Simulation summary

At the HSE06 hybrid DFT level, BiCuO2 (P-1) shows a computed widest gap near the Fermi level of 2.072 eV and a computed gap between filled and empty levels of 2.072 eV. According to HSE06 hybrid DFT, Lu substituting for Pt in half-Heusler TiPtGe (F-43m) (1 in 8) has a computed widest gap near the Fermi level of 0.419 eV, a computed gap between filled and empty levels of 0.419 eV, a net spin moment of the cell of 3 μB and a largest spin moment on one atom of 1.248 μB. According to DFT-LDA, Zn substituting for B in Al2BAs3 (I-4m2) (1 in 5) has a computed widest gap near the Fermi level of 1.094 eV and a computed gap between filled and empty levels of 0.000 eV. At the HISS level, a neutral Cu-on-Ge antisite in CuGeF6 (P-1) (32-atom cell) (remark: doubtful) shows a computed widest gap near the Fermi level of 2.715 eV. According to optB88-vdW, P substituting for N in Zn2GeSiN4 (I-42m) (1 in 16) has a computed widest gap near the Fermi level of 0.645 eV and a computed gap between filled and empty levels of 0.645 eV. At the r2SCAN-L level, Cd2SSe (Pmm2) shows a computed widest gap near the Fermi level of 1.001 eV and a computed gap between filled and empty levels of 1.001 eV. Experimentally, undoped BiPbO2Cl (alloy, I4/mmm) has a band gap of 2.55 eV (optical absorption edge). At the HSE06 hybrid DFT level, As substituting for Bi in BiPbO2Cl (P21/m) (1 in 8) shows a computed widest gap near the Fermi level of 2.974 eV and a computed gap between filled and empty levels of 2.974 eV. In experiments on undoped Al2SiO5 (andalusite, Pnnm), the band gap is 9.2 eV (300 K, normal-incidence specular reflectance). According to HSE06 hybrid DFT, Sb substituting for Si in Al2SiO5 (Pnnm) (1 in 4) has a computed widest gap near the Fermi level of 2.462 eV, a computed gap between filled and empty levels of 1.623 eV and a net spin moment of the cell of 1 μB. At the DFT (PBEsol) level, a neutral Al-site vacancy (site 2 of 2) in Al3In3B2N8 (Cmm2) (32-atom cell) (remark: doubtful: the moment doesn't fit the electron count, so bands are partly filled on this k-mesh) shows a computed widest gap near the Fermi level of 0.599 eV and a computed gap between filled and empty levels of 0.000 eV. At the DFT (PBEsol) level, ordered CdS0.2Te0.8 (Cm) shows a computed widest gap near the Fermi level of 0.254 eV and a computed gap between filled and empty levels of 0.254 eV. At the r2SCAN+D3(BJ)-ATM level, Zn substituting for Ca in orthorhombic CaGeO3 perovskite (25% Zn) shows a computed widest gap near the Fermi level of 2.868 eV and a computed gap between filled and empty levels of 2.868 eV. According to CAM-B3LYP, ordered Cd0.75Zn0.25S (Pm) has a computed widest gap near the Fermi level of 4.893 eV and a computed gap between filled and empty levels of 4.893 eV. According to HISS, V2DyK3O8 (P-3m1) (remark: not the ground state; doubtful) has a computed widest gap near the Fermi level of 5.816 eV. At the HSE06 hybrid DFT level, Mn substituting for Mg in Mg2C3 (Pnnm) (1 in 16) shows a computed widest gap near the Fermi level of 2.094 eV, a computed gap between filled and empty levels of 2.094 eV, a net spin moment of the cell of 5 μB and a largest spin moment on one atom of 4.205 μB. At the DFT (PBEsol) level, SrBeF4 (P21/c) shows a computed widest gap near the Fermi level of 7.652 eV and a computed gap between filled and empty levels of 7.652 eV. At the HSE06 hybrid DFT level, a neutral As vacancy in CsNa2As (Pmmn) (32-atom cell) (remark: doubtful: the moment doesn't fit the electron count, so bands are partly filled on this k-mesh) shows a computed widest gap near the Fermi level of 0.473 eV, a computed gap between filled and empty levels of 0.000 eV, a net spin moment of the cell of 0.753 μB and a largest spin moment on one atom of 0.039 μB. At the r2SCAN+D3(BJ)-ATM level, In substituting for Mg in Ca3MgO4 (Cmmm) (1 in 4) shows a computed widest gap near the Fermi level of 2.718 eV and a computed gap between filled and empty levels of 0.075 eV. At the r2SCAN meta-GGA level, Bi substituting for Pb (site 1 of 3) in Pb6Se5Te (P-3m1) (1 in 18) shows a computed widest gap near the Fermi level of 0.594 eV and a computed gap between filled and empty levels of 0.000 eV. Experiment gives ZnS (P63mc) a band gap of 3.84 eV (6H). According to HSE06 hybrid DFT, 6H-ZnS has a computed widest gap near the Fermi level of 3.427 eV and a computed gap between filled and empty levels of 3.427 eV. According to evGW@r2SCAN, Ti2LaNaO6 (R3) has a computed widest gap near the Fermi level of 4.311 eV and a computed gap between filled and empty levels of 4.311 eV. According to DFT (PBEsol), Cl substituting for S in CdMgSTe (I212121) (1 in 8) has a computed widest gap near the Fermi level of 1.175 eV and a computed gap between filled and empty levels of 0.000 eV. In the lab, undoped SnSrO3 (orthorhombic perovskite, Pnma) shows a band gap of 4.27 eV (indirect). According to HSE06 hybrid DFT, C substituting for O (3-fold site) in SnSrO3 (Imma) (1 in 18) has a computed widest gap near the Fermi level of 2.651 eV, a computed gap between filled and empty levels of 2.651 eV, a net spin moment of the cell of 2 μB and a largest spin moment on one atom of 1.235 μB. According to r2SCAN meta-GGA, Zn4CdSe4Te (Cm) has a computed widest gap near the Fermi level of 0.237 eV and a computed gap between filled and empty levels of 0.237 eV. According to DFT-LDA, Sn substituting for Bi (site 1 of 2) in rhombohedral BiBaO3 (1 in 6) has a computed widest gap near the Fermi level of 0.564 eV and a computed gap between filled and empty levels of 0.000 eV. At the HSE06 hybrid DFT level, F substituting for O (site 1 of 2) in NaCoNi2O6 (C2/m) (1 in 30) shows a computed widest gap near the Fermi level of 1.206 eV, a net spin moment of the cell of 1 μB and a largest spin moment on one atom of 0.694 μB. At the DFT (PBEsol) level, Ge substituting for Ga (site 1 of 4) in ordered In0.375Ga0.625P (Fmm2) (1 in 10) shows a computed widest gap near the Fermi level of 0.809 eV and a computed gap between filled and empty levels of 0.000 eV. At the r2SCAN meta-GGA level, Ni substituting for Fe in Fe-langasite Fe3Sr3Si2SbO14 (1 in 6) (remark: not the ground state) shows a computed widest gap near the Fermi level of 0.982 eV and a computed gap between filled and empty levels of 0.982 eV. Experiment gives WSe2 (P63/mmc) a band gap of 1.2 eV (indirect). According to DD-RSH-CAM, 2H-WSe2 has a computed widest gap near the Fermi level of 1.515 eV and a computed gap between filled and empty levels of 1.515 eV. In the lab, undoped SnBaO3 (cubic perovskite, Pm-3m) shows a band gap of 3.0 eV (indirect, approximate). At the HSE06 hybrid DFT level, Si substituting for Sn in cubic SnBaO3 (25% Si) shows a computed widest gap near the Fermi level of 2.349 eV and a computed gap between filled and empty levels of 2.349 eV. As measured, undoped NbGdO4 (monoclinic fergusonite, C2/c) has a band gap of 4.93 eV (powder, UV-vis diffuse reflectance). According to r2SCAN meta-GGA, C substituting for O (3-fold site) in NbGdO4 (C2/c) (1 in 16) (remark: doubtful: a label or description may not fit the structure that was computed) has a computed widest gap near the Fermi level of 1.349 eV and a computed gap between filled and empty levels of 1.349 eV. According to GW (G0W0@r2SCAN), a neutral Br-site vacancy in CsI2Br (Pnma) (32-atom cell) has a computed widest gap near the Fermi level of 2.615 eV and a computed gap between filled and empty levels of 2.615 eV. Experimentally, undoped BiKO3 (phase not stated) has a band gap of 2.04 eV. According to DFT (PBEsol), a neutral K-site vacancy (3-fold site) in KSbO3-type BiKO3 (60-atom cell) (remark: doubtful: the moment doesn't fit the electron count, so bands are partly filled on this k-mesh) has a computed widest gap near the Fermi level of 0.803 eV and a computed gap between filled and empty levels of 0.000 eV.